Simulation summary

zinc-blende GaSb, [111] axis strained uniaxially by +0.75% | GGA-PBEsol | shear modulus (Hill average) 30.82 GPa | Young's modulus (Hill average) 76.98 GPa | energy relative to the unstrained cell 0.390 meV/atom | uniaxial stress, positive in tension 0.663 GPa | Poisson's ratio (Hill average) 0.249 | longitudinal speed of sound in a polycrystal 4.071 km/s [lab value: unstrained GaSb (F-43m): shear modulus = 34.2 GPa (isotropic average of measured elastic constants), Poisson's ratio = 0.248 (isotropic average of measured elastic constants), longitudinal speed of sound = 4.26 km/s (298 K); unstrained GaSb (zincblende, F-43m): Young's modulus = 88 GPa (isotropic polycrystal average)]
zinc-blende AlN | GGA-PBEsol | shear modulus (Hill average) 120.2 GPa | Young's modulus (Hill average) 300.6 GPa | elastic constant C11 287.2 GPa | elastic constant C12 157.7 GPa | elastic constant C44 181.7 GPa [lab value: AlN (P63mc): shear modulus = 128 GPa (isotropic average); AlN (hexagonal, P63mc): Young's modulus = 350 GPa (ceramic)]
α-LiAlO2 in #166, ε_biax = -0.8% in the (11-20) plane | GGA-PBEsol | shear modulus (Hill average) 113.1 GPa | Young's modulus (Hill average) 273.2 GPa | energy relative to the unstrained cell 1.166 meV/atom | mean in-plane stress, positive in tension -2.827 GPa | Poisson's ratio (Hill average) 0.208
NbMo in #221 | PET-OMAD-S (machine-learned potential) | shear modulus (Hill average) 56.79 GPa | Young's modulus (Hill average) 155.7 GPa | elastic constant C11 320.1 GPa | elastic constant C12 141.9 GPa | elastic constant C44 41.65 GPa | Poisson's ratio (Hill average) 0.371
Li2PtIn in #216 | PET-OMAD-S (machine-learned potential) | shear modulus (Hill average) 20.99 GPa | Young's modulus (Hill average) 57.78 GPa | elastic constant C11 87.09 GPa | elastic constant C12 73.48 GPa | elastic constant C44 42.55 GPa | Poisson's ratio (Hill average) 0.377
rock-salt CaO in Fm-3m | PET-OMAD-S (machine-learned potential) | shear modulus (Hill average) 76.16 GPa | Young's modulus (Hill average) 185.6 GPa | elastic constant C11 217.8 GPa | elastic constant C12 55.89 GPa | elastic constant C44 73.12 GPa | highest zone-centre vibration of the computed cell 378.0 cm⁻¹ [lab value: shear modulus = 81.2 GPa (lime, 298 K), Young's modulus = 181 GPa (polycrystal, 273 K), C11 = 222 GPa (298 K), C12 = 61 GPa (rock-salt, single crystal, 300 K), C44 = 80.6 GPa (298 K, quoted from Dragoo and Spain)]
Ag3Pb in Pm-3m | GGA-PBE | shear modulus (Hill average) 14.63 GPa | Young's modulus (Hill average) 40.87 GPa | highest zone-centre vibration of the computed cell 115.6 cm⁻¹ | energy of mixing from Pb and Ag in the Fm-3m structure 86.29 meV/atom | Poisson's ratio (Hill average) 0.397 | longitudinal speed of sound in a polycrystal 2.830 km/s
B3 AgBr | GGA-PBEsol | shear modulus (Hill average) 3.94 GPa | Young's modulus (Hill average) 11.42 GPa | elastic constant C11 39.24 GPa | elastic constant C12 35.53 GPa | elastic constant C44 6.50 GPa [lab value: AgBr (Fm-3m): Young's modulus = 25.3 GPa; AgBr (rock salt, Fm-3m): shear modulus = 8.89 GPa (298 K, Hill average of single-crystal constants, ultrasonic pulse)]
body-centered cubic Ba | PET-OMAD-S (machine-learned potential) | shear modulus (Hill average) 5.03 GPa | Young's modulus (Hill average) 11.92 GPa | elastic constant C11 12.25 GPa | elastic constant C12 3.33 GPa | elastic constant C44 5.45 GPa | Poisson's ratio (Hill average) 0.185 [lab value: shear modulus = 4.8 GPa, Young's modulus = 13 GPa (bcc), C11 = 12.6 GPa (single crystal), C12 = 8 GPa (single crystal), C44 = 9.5 GPa (300 K, inelastic neutron scattering), Poisson's ratio = 0.28 (A2, 298 K)]
ordered Nb0.5Ta0.5W in #123 | PET-OMAD-S (machine-learned potential) | shear modulus (Hill average) 60.22 GPa | Young's modulus (Hill average) 165.8 GPa | elastic constant C11 304.4 GPa | elastic constant C12 183.3 GPa | elastic constant C13 184.2 GPa | elastic constant C33 307.3 GPa
Ca2As in #139 | PET-OMAD-S (machine-learned potential) | shear modulus (Hill average) 31.55 GPa | Young's modulus (Hill average) 75.41 GPa | elastic constant C11 75.85 GPa | elastic constant C12 13.61 GPa | elastic constant C13 21.57 GPa | elastic constant C33 115.3 GPa
AlBAs2 in #115 | PET-OMAD-S (machine-learned potential) | shear modulus (Hill average) 52.26 GPa | Young's modulus (Hill average) 131.5 GPa | elastic constant C11 165.3 GPa | elastic constant C12 34.56 GPa | elastic constant C13 63.06 GPa | elastic constant C33 168.3 GPa
antifluorite Na2Se | GGA-PBEsol | shear modulus (Hill average) 15.23 GPa | Young's modulus (Hill average) 38.00 GPa | elastic constant C11 45.73 GPa | elastic constant C12 14.81 GPa | elastic constant C44 15.07 GPa
Rb2IF in P4/mmm | GGA-PBEsol | shear modulus (Hill average) 7.00 GPa | Young's modulus (Hill average) 17.87 GPa | highest zone-centre vibration of the computed cell 128.6 cm⁻¹ | Poisson's ratio (Hill average) 0.277 | longitudinal speed of sound in a polycrystal 2.608 km/s | transverse speed of sound in a polycrystal 1.449 km/s
GaBAsSb in #160, ε_biax = +0.8% in the (0001) plane | GGA-PBEsol | shear modulus (Hill average) 57.24 GPa | Young's modulus (Hill average) 138.1 GPa | elastic constant C11 160.4 GPa | elastic constant C12 37.20 GPa | elastic constant C13 31.36 GPa
RuCoNiAl3 in #99 | SevenNet-0 (machine-learned potential) | shear modulus (Hill average) 58.51 GPa | Young's modulus (Hill average) 160.0 GPa | elastic constant C11 251.5 GPa | elastic constant C12 180.3 GPa | elastic constant C13 176.1 GPa | elastic constant C33 246.5 GPa
BeWO4 in #216 | PET-OMat-S (machine-learned potential) | shear modulus (Hill average) 28.85 GPa | Young's modulus (Hill average) 77.45 GPa | Poisson's ratio (Hill average) 0.342 | longitudinal speed of sound in a polycrystal 5.922 km/s | transverse speed of sound in a polycrystal 2.900 km/s | elastic Debye temperature 353.1 K
ordered Ge0.125Si0.875 in #160 | GGA-PBEsol | shear modulus (Hill average) 60.69 GPa | Young's modulus (Hill average) 148.9 GPa | elastic constant C11 179.3 GPa | elastic constant C12 51.14 GPa | elastic constant C13 41.85 GPa
InAl3As4 in P-43m | PET-OMAD-S (machine-learned potential) | shear modulus (Hill average) 31.84 GPa | Young's modulus (Hill average) 81.77 GPa | elastic constant C11 90.80 GPa | elastic constant C12 49.36 GPa | elastic constant C44 42.46 GPa | Poisson's ratio (Hill average) 0.284
diamond-cubic Ge, at a pressure of 1 GPa | GGA-PBEsol | shear modulus (Hill average) 49.32 GPa | Young's modulus (Hill average) 120.7 GPa | elastic constant C11 120.7 GPa | elastic constant C12 48.73 GPa | elastic constant C44 60.93 GPa | Poisson's ratio (Hill average) 0.223 [lab value: Ge (Fd-3m) at ambient pressure: shear modulus = 52 GPa (300 K, sqrt(C44(C11-C12)/2) from single-crystal constants), Young's modulus = 128 GPa, C11 = 128.9 GPa (single crystal, 298 K), C44 = 68 GPa (single crystal, 298 K, adiabatic); Ge (diamond, Fd-3m) at ambient pressure: C12 = 48 GPa, Poisson's ratio = 0.27 (300 K)]
GaBP2 in #156 | GGA-PBEsol | shear modulus (Hill average) 81.76 GPa | Young's modulus (Hill average) 197.1 GPa | elastic constant C11 218.0 GPa | elastic constant C12 51.92 GPa | elastic constant C13 40.64 GPa
α-GeTe, ε_biax = -0.75% in the (0001) plane | GGA-PBEsol | shear modulus (Hill average) 34.90 GPa | Young's modulus (Hill average) 83.37 GPa | elastic constant C11 110.2 GPa | elastic constant C12 20.77 GPa | elastic constant C13 26.70 GPa [lab value: unstrained GeTe (R3m): shear modulus = 20 GPa (resonant ultrasound spectroscopy at room temperature), Young's modulus = 50.9 GPa (resonant ultrasound spectroscopy at room temperature)]
Pb2SnSSe2 in #107 | GGA-PBEsol | shear modulus (Hill average) 29.99 GPa | Young's modulus (Hill average) 76.25 GPa | elastic constant C11 94.60 GPa | elastic constant C12 58.85 GPa | elastic constant C13 12.71 GPa | elastic constant C33 142.1 GPa
chalcopyrite GaAlAs2 in I-42d | PET-OMAD-S (machine-learned potential) | shear modulus (Hill average) 36.82 GPa | Young's modulus (Hill average) 92.98 GPa | elastic constant C11 97.92 GPa | elastic constant C12 48.75 GPa | elastic constant C13 49.08 GPa | elastic constant C33 97.95 GPa